When LaAuO2 [Pnnm] (+1.5% biaxial strain in the (010) plane, other dimensions held) is calculated with DFT-r2SCAN (remark: doubtful), the orientationally averaged effective hole mass (harmonic average) is 1.078 mₑ.
We ran r2SCAN50 on WO3 [P6322] (on the lattice of TeO3) and found that its computed energy band gap is 5.90 eV. When unstrained WO3 (phase not stated) is measured, the band gap is 2.7 eV (indirect, approximate).
We ran PBEsol+SOC on URh2Ge2 [I4/mmm] and found that its magnetic moment per atom is 0.00 μB/atom.
We ran rigid-ion Morse (force field) on K2NiF4-type Ca2SiO4 and found that its bulk modulus B_0 is 176 GPa. In the lab, Ca2SiO4 (P21/c) shows a bulk modulus of 103 GPa (powder).
We ran GAM on HfTiMoPd [P4mm] (+1.2% biaxial strain in the (001) plane) and found that its computed energy band gap is 0.00 eV.
When AuNi2InSb [P3m1] is calculated with PBEsol+DMFT, the largest paramagnetic-state d-shell local moment at long times is 0.076 μ_B, the largest instantaneous d-shell magnetic moment is 0.956 μ_B and the quasi-particle mass in units of the bare band mass is 1.247.
We ran DFT-HSE06 on 2H β-CuCNS (uniaxial [11-20] strain of -1.5%) and found that its average Poisson strain is 0.485 %.
When LiLuS2 [R-3m] (-3% biaxial strain parallel to (0001)) is calculated with TM, the orientationally averaged effective hole mass (harmonic average) is 0.526 mₑ, the strain energy per atom is 21.77 meV per atom and the average in-plane stress (tensile positive) is -5.104 GPa.
We ran DFT-PBEsol on Ni3Co4Ga [P4/mmm] and found that its density of states within about 0.2 eV of the Fermi energy is 1.290 states/eV per atom, its spin polarization around the Fermi energy is -69.11 % and its maximum site-projected spin moment is 1.533 μ_B.
When Mn3Fe2Co2 [R3m] is calculated with DFT-r2SCAN (remark: doubtful: a missing or small moment may come from starting with too little spin, or none), the E_form is 0.54 eV/atom.
We ran DFT-HSE06 on CsGeTaS5 [P-1] and found that its computed lowest direct bandgap is 1.848 eV.
We ran DFT-r2SCAN on Rb2SnCl6 [Fm-3m] (in the K2SnCl6 lattice) and found that its avg. NN distance r_NN is 2.684 Å and its mean distance between the rubidium site and the 12 closest atoms is 3.535 Å.
We ran DFT-PBEsol on HfV2CrN4 [Cmmm] (in the TiV2CrN4 lattice) (remark: doubtful) and found that its density of states within about 0.2 eV of the Fermi energy is 0.711 states/eV per atom and its maximum site-projected spin moment is 1.498 μ_B.
We ran DFT-PBEsol on MgPb5Se6 [R32] and found that its computed energy band gap is 0.80 eV.
We ran DFT-PBEsol on BAl3P2As2 [Cmm2] and found that its average volume per atom is 19.2 Å³ per atom.
We ran DFT-HSE06 on Fe6PtPd [C2/m] (ordered variant in P4/mmm) and found that its density of states within about 0.4 eV of the Fermi energy is 0.333 states/eV per atom, its spin polarization around the Fermi energy is -52.18 % and its maximum site-projected spin moment is 3.222 μ_B.
We ran DFT-r2SCAN on Hf2Mn3Fe [R-3m] and found that its E_form is -0.11 eV/atom.
We ran DFT-r2SCAN on Ca2NCl [R-3m] and found that its average volume per atom is 19.0 Å³ per atom.
When Mn5S6 [P-31c] is calculated with SevenNet-l3i5 (machine-learned potential) (remark: not the ground state), the E_form is -0.55 eV/atom.
When LuPO4 [I41/a] is calculated with DFT-r2SCAN, the E_form is -3.24 eV/atom. When LuPO4 (I41/amd) is measured, the formation enthalpy is -1956 kJ/mol, or -3.378 eV/atom (powder, 298.15 K, oxide-melt solution calorimetry).
When KCO2H [Cmcm] (+2% biaxial strain parallel to (100)) is calculated with optPBE-vdW, the orientationally averaged effective hole mass (harmonic average) is 2.719 mₑ, the strain energy per atom is 0.732 meV per atom and the average in-plane stress (tensile positive) is 0.642 GPa.
We ran DFT-r2SCAN on Mo2Ag2CoAl3 [P4mm] and found that its bulk modulus B_0 is 151 GPa.
We ran DFT-PBEsol on Mn5In [Cmmm] and found that its average volume per atom is 12.3 Å³ per atom.
We ran SOGGA11 on MoWSb3 [Cm] (under an applied pressure of 1 GPa) and found that its density of states within about 0.2 eV of the Fermi energy is 0.437 states/eV per atom.